Simulation summary

LaRu2Si2 in #139; DFT-PBEsol; average volume per atom: 17.4 A^3/atom
AsSe2 in #166; PET-OMAD-S (machine-learned potential) (remark: doubtful: it includes the strain energy of another functional's geometry); ΔE_f: -0.04 eV atom⁻¹
Ta2Al3 in #63, pressure: 5 GPa; DFT-r2SCAN; lattice parameter a: 2.793 angstrom; cell length b: 25.61 angstrom; unit-cell edge length c: 4.407 angstrom; ρ_calc: 9.329 g/cm³; nearest-neighbor distance averaged over all atoms: 2.621 angstrom; shortest center-to-vertex distance in the Ta coordination polyhedron: 2.707 angstrom
Sn2ZrS3Te3 in #156; PBEsol+SOC; density of states N(E) averaged over approximately E_F ± 0.2 eV: 0.291 states/eV per atom
Ru4IrPdGe2 in #115; DFT-r2SCAN; density of states N(E) averaged over approximately E_F ± 0.2 eV: 0.529 states/eV per atom
CO2 in P42/mnm, at 1 GPa; vdW-DF3-opt1 (remark: without LO-TO splitting); top zone-centre optical mode: 2325 cm^-1 [lab value: CO2 (alpha-CO2 (cubic), Pa-3): highest zone-centre phonon = 2344 cm⁻¹ (film, 65 K, infrared transmission spectroscopy)]
Co7Al in Fm-3m, +1.6% biaxial strain in the (001) plane; DFT (LDA); total magnetic moment per atom: 1.17 μB per atom
PdInF6 in #14; PET-MAD-S 1.6 (machine-learned potential); ΔE_f: -2.13 eV atom⁻¹
Sm2ZnSi in P4/mmm; DFT-PBEsol; total magnetic moment per atom: 2.91 μB per atom
Mn6GaGe in #123; r2SCAN+rVV10; average volume per atom: 13.1 A^3/atom
SrZnO2 in #166; DFT-r2SCAN; electron effective mass m*: 0.54 m0
NiSi2P3 in #44, +1.5% [001] uniaxial strain; rMS-RPBEl; density of states N(E) averaged over approximately E_F ± 0.2 eV: 0.203 states/eV per atom
AuGaSTe in #156, lattice parameters set to InGaSTe values; r2SCAN+rVV10; density of states N(E) averaged over approximately E_F ± 0.2 eV: 0.362 states/eV per atom
C24H20Si in #114, +1% equibiaxial strain in (110); r2SCAN+D3(BJ)-ATM; hole effective mass (harmonic mean over directions): 2.753 m0
CaLi4P2 in #166; DFT-HSE06; ΔE_f: -0.92 eV atom⁻¹
MnAs2O6 in #162, ↑↑ spin arrangement; MS1; total magnetic moment per atom: 0.56 μB per atom
Hf3Rh in #63; r2SCAN+SOC; average volume per atom: 19.8 A^3/atom
Ta7Cu6 in #166; PET-MAD-S 1.6 (machine-learned potential); average volume per atom: 14.9 A^3/atom
SrCaMgAl7 in #115, pressure: 6 GPa; DFT-r2SCAN; density of states N(E) averaged over approximately E_F ± 0.4 eV: 0.220 states/eV per atom
SrAuZn2Ga in I4mm; DFT-PBEsol; bulk modulus B_0: 69 GPa
CsK2I3 in P-3m1; DFT-PBEsol; lowest zone-center optical phonon frequency (negative if imaginary): 37.68 cm^-1
Ga5AlN2Sb4 in #5; DFT-r2SCAN; N-site bond length averaged over the 4 nearest neighbours: 2.016 angstrom
AuAg2Te2 in #12, -1.2% equibiaxial strain in (010); mBEEF; reflectance (589 nm): 56.85 %; index of refraction at 589 nm: 2.840; k (589 nm): 3.403; index of refraction at 193 nm: 1.234; k (193 nm): 1.805
Li2SiS2Se in #44; DFT-PBEsol; electron effective mass m*: 0.37 m0
C7H3F2As in #11; DFT (LDA); electron effective mass m*: 2.95 m0
SnGeSeTe in Pmmm; DFT-PBEsol; average volume per atom: 26.3 A^3/atom
TaTiVHfS8 in #10; PBEsol+DMFT; max. long-lived d moment (PM state): 1.696 μ_B; highest instantaneous on-site magnetic moment of the d electrons: 2.272 μ_B; quasi-particle mass in units of the bare band mass: 2.952
CaHfSe3 in #38; DFT-HSE06; calculated minimum direct energy gap: 1.328 eV; median optical excitation energy: 4.245 eV
HfS2 in #164, lattice parameters set to HfSe2 values; DFT-HSE06; calculated minimum direct energy gap: 2.875 eV
CePt2Zn3 in #191; PET-OMat-S (machine-learned potential); average volume per atom: 18.0 A^3/atom
ScBN2 in #160; SCAN; electron effective mass m*: 1.38 m0
KRhS2 in #160; HSEsol+SOC; calculated electronic band gap: 2.18 eV